At the GGA-PBE level, trigonal Zr3Mo2CrN6 [P3m1, No. 156] (remark: not the ground state) shows a net moment of 0.18 μB/atom.

According to vdW-DF-cx, rhombohedral Sc2RuFeO6 [R3, No. 146] has a net moment of 0.40 μB/atom.

According to GGA-PBEsol, Ba2HfRuO6 [P4/mmm] (+1.6% biaxial strain in the (001) plane) (remark: not the ground state) has a net moment of 0.19 μB/atom.

At the MS2 level, monoclinic MnVBi2Br2 [Pm, No. 6] (remark: not the ground state) shows a net moment of 1.18 μB/atom.

At the DFT-LDA level, orthorhombic MnCoPtNi [Pmmm, No. 47] shows a net moment of 1.20 μB/atom.

At the GGA-PBE level, rhombohedral MgNi3O4 [R-3m, No. 166] (at p = 3 GPa) shows a net moment of 0.00 μB/atom.

According to GGA-PBE, tetragonal Pt3Fe2Ni5 [P4/mmm, No. 123] (cell parameters taken from Mn3Fe2Ni5) has a net moment of 0.87 μB/atom.

According to PBE+U, K2Cr4O9 [P42/m] has a net moment of 0.00 μB/atom.

At the RPBE level, rhombohedral MnRuO3 [R3c, No. 161] (+2% biaxial strain in (0001), no Poisson relaxation) (remark: doubtful) shows a net moment of 0.60 μB/atom.

According to r2SCAN meta-GGA, tetragonal VAl2Ge [P4/mmm, No. 123] has a net moment of 0.39 μB/atom.

According to GGA-PBEsol, gamma′-TiCo3 has a net moment of 0.69 μB/atom.

According to GGA-PBEsol, EuH2 [Pnma] (+1.5% biaxial strain in the (001) plane) has a net moment of 2.33 μB/atom.

At the PBE+U level, monoclinic GdIrIn4 [P21/m, No. 11] shows a net moment of 0.00 μB/atom.

According to GGA-PBEsol, a sheet of Ca2FeO3Cl has a net moment of 0.60 μB/atom.

According to WC, tetragonal MnFeCo6 [P4/mmm, No. 123] has a net moment of 0.76 μB/atom.

At the PW91 level, monoclinic MnZnS2 [Cm, No. 8] ((010) plane strained biaxially by -1.5%) shows a net moment of 0.00 μB/atom.

According to DFT-LDA, a 2D slab of Zr2VWTe8 (remark: not the ground state; doubtful) has a net moment of 0.15 μB/atom.

In experiments on Fe0.5Ni0.5 (alloy, Fm-3m), the saturation moment per atom is 1.69 μB (experimental value quoted from Swartzendruber et al.). At the DFT-LDA level, orthorhombic NiFe [Pmmn, No. 59] shows a net moment of 1.54 μB/atom.

At the GGA-PBEsol level, K2LaNdO4 [I-4m2] shows a net moment of 0.38 μB/atom.

According to LDA+U, LaMnO3 [Pm-3m] (at 2 GPa) has a net moment of 0.80 μB/atom.

At the rVV10 level, trigonal Cd2FeClBr5 [P3m1, No. 156] ((0001) plane strained biaxially by -0.75%) shows a net moment of 0.44 μB/atom.

According to GGA-PBE, orthorhombic PdCo5GeSi5 [Pmm2, No. 25] has a net moment of 0.17 μB/atom.

At the GGA-PBE level, RhCo2Ni [Pmm2] (+2.4% uniaxial strain along [010]) shows a net moment of 1.21 μB/atom.

According to PBE+U, rhombohedral CaCoCr3O8 [R-3m, No. 166] has a net moment of 0.54 μB/atom.